DFT results

Crystal  Symmetry  measured  Method  Volume [Å³ per atom]
Hg1 O5 Zn4  C2/c  -  r2SCAN meta-GGA  13
perovskite-type LaRh3B  -  volume = 15.27 Å³/atom (diffraction)  GGA-PBEsol  15